Compound  Symmetry  System  expt.  Functional  Volume per atom [A^3/atom]
S6 Sb2 Si3  P-1  -  -  r2SCAN  30
F6 N1 O6 P1 Zr2  I4₁md  -  -  r2SCAN  22
Ga2 O5 Ti1  Cmcm  -  -  r2SCAN  11
Fe1 N6 Ta3  Ia-3  -  -  r2SCAN  11
Ag6 Co1 Sn1  P31m  -  -  r2SCAN  17
InGeSbO6  P312  -  -  r2SCAN  11
N2 O7 Si1  P-1  -  -  r2SCAN+rVV10  13
ZnMoO3  R-3c  -  -  r2SCAN+U  11
La4Co3IO14  P1  -  -  r2SCAN+U  13
Si3 Tc2 Zn1  C2  -  -  r2SCAN  13
Sb3S4  P-3m1  -  -  r2SCAN+rVV10  25
In2 N5 Ti4  R-3m  -  -  r2SCAN  12
Ca3 Ga1 La1 Sb4  P-1  -  -  r2SCAN  31
YCo3Ag3  I4/mmm  -  -  r2SCAN  17
Sn7Ge3  I4/mmm  -  -  r2SCAN  26
Ba3HfO5  C2/m  -  -  r2SCAN  20
Mn1 O3 Tc1  R-3  -  -  r2SCAN+U  11
Fe4 Ir6 Sn8 Ta7 Ti1  P-42₁m  -  -  r2SCAN  18
Au2 Ni1 O4 Zr1  C2/m  -  -  r2SCAN+U  13
Bi2 O6 Zn1 Zr1  P2₁  -  -  r2SCAN+rVV10  14
Ag1 Al1 O3  Pmma  -  -  r2SCAN  13
Pt1 Sb2 Si1  Pca2₁  without spin polarization  -  r2SCAN+rVV10  22
B1 N5 Si3  P6₃/mmc  -  -  r2SCAN  10
H1 N5 O1 Si4  Cm  -  -  r2SCAN+rVV10  11
Gd2Cr3S12  P-1  -  -  r2SCAN  21
ScF3  P6322  -  ScF3 (Pm-3m): volume = 16.15 Å³/atom (300 K, diffraction)  r2SCAN  14
F1 Mn1 Se3 V1  Cm  -  -  r2SCAN+rVV10  19
Al2 Pd1 Pt4 Y1  I4/mmm  -  -  r2SCAN  16
Ga3 Ni1 O3  P321  -  -  r2SCAN  11
O1 S1 Te1  P1  -  -  r2SCAN+rVV10  22
iron(III) oxide  P-31c  -  Fe2O3 (R-3c): volume = 10.09 Å³/atom (diffraction)  r2SCAN+U  11
Ge1 Se3 Tl1  Cc  -  -  r2SCAN  31